Co4HfZrSi4 (space group Cmmm), +5.4% shear strain between [010] and [100] by GGA-PBE -> average DOS within approximately ±0.2 eV of the Fermi level 0.509 states/eV per atom, strain energy 14.14 meV atom⁻¹, tangential stress 6.201 GPa
orthorhombic Be₃CdO₄ (space group Amm2), at the lattice parameters of Be₃CuO₄ by HSEsol -> computed E_g (direct) 4.010 eV
orthorhombic IrAgCu₂ (space group Pmm2) by GGA-PBEsol -> mean atomic volume 13.6 Å³/atom
orthorhombic GePb₂O₆ (space group C222) by MACE-MPA-0 (machine-learned potential) -> formation energy from the elements -0.98 eV/atom
NiCu9 (space group P-6m2), -1% uniaxial strain along [11-20] by GGA-PBEsol -> net magnetization 0.00 Bohr magnetons per atom
orthorhombic SnSiO₄ (space group Cmmm), (100) plane strained biaxially by -4.5% by GW (G0W0@LDA) -> computed E_g (direct) 5.160 eV
tetragonal V₃NbC₄ (space group P4/mmm) by GGA-PBEsol -> computed band gap E_g 0.00 eV
trigonal SnSi₂ (space group P3m1) by GGA-PBE -> mean atomic volume 25.4 Å³/atom
trigonal Cd₂HgZnSe₄ (space group P3m1) by SevenNet-0 (machine-learned potential) -> wavenumber of the lowest-lying optical phonon at the Brillouin zone centre (negative if imaginary) 23.77 cm-1
tetragonal SnGeO₄ (space group P4̄2₁m) by MACE-MPA-0+D3(BJ) (machine-learned potential) -> mean atomic volume 10.9 Å³/atom
AlIn3AsSb3 (space group R3m) by r²SCAN -> VRH shear modulus G 26.03 GPa, VRH Young's modulus 66.47 GPa, single-crystal elastic constant C11 89.69 GPa, single-crystal elastic constant C12 33.20 GPa, single-crystal elastic constant C13 26.50 GPa
rhombohedral ZrSiC₂ (space group R3m), +2.25% uniaxial strain parallel to [0001] by r²SCAN (remark: doubtful) -> static ε_r 18.8
tetragonal ScGaAl₂N₄ (space group P4̄2m), (001) plane strained biaxially by -1.6% by PET-MAD-S 1.6 (machine-learned potential) -> mean atomic volume 11.5 Å³/atom
cubic nickel monosilicide (space group F4̄3m) by GGA-PBE -> mean atomic volume 17.1 Å³/atom [experiment: NiSi (Pnma): volume = 12.09 Å³/atom (diffraction)]
monoclinic Ti₂RuNiSi₂ (space group P2₁/m) by GGA-PBE -> cell length a 6.164 Å, unit-cell edge length b 3.792 Å, lattice parameter c 7.151 Å, D_calc 6.192 g/cc, mean NN distance 2.442 Å, β (conventional cell) 90.57 deg
NaNbO3 (space group Amm2) by GGA-PBEsol -> wavenumber of the lowest-lying optical phonon at the Brillouin zone centre (negative if imaginary) 54.48 cm-1, mean clamped-ion dielectric constant 5.350
orthorhombic LuVHg (space group Fmm2) by MACE-MPA-0 (machine-learned potential) -> formation energy from the elements 0.13 eV/atom
rhombohedral Sc₄AlN₅ (space group R3̄m), (0001) plane strained biaxially by +2.4% by GGA-PBEsol -> mean atomic volume 11.0 Å³/atom
cubic SrTiO3 (space group Pm-3m), +0.8% uniaxial strain along [110] by rigid-ion Morse (force field) -> strain energy 0.601 meV atom⁻¹, uniaxial stress (tension positive) 1.987 GPa
orthorhombic silicon dioxide (space group Pna2₁), strained +1.5% in shear between [100] and [010] by optB88-vdW (remark: doubtful) -> harmonic average of the effective mass of holes over crystal directions 2.342 m_0
cubic NaAs₂ (space group Fd3̄m) by PBEsol+D3(BJ) -> bulk modulus 61 GPa
orthorhombic W₂TeO₉ (space group Cmmm), -1.2% uniaxial strain parallel to [001] by GGA-PBEsol -> mean atomic volume 14.7 Å³/atom
Al2CS (space group P3m1) by GGA-PBEsol -> mean atomic volume 15.4 Å³/atom
tetragonal Pb₂BiTaO₆ (space group P4/mmm) by GGA-PBE -> mean atomic volume 15.7 Å³/atom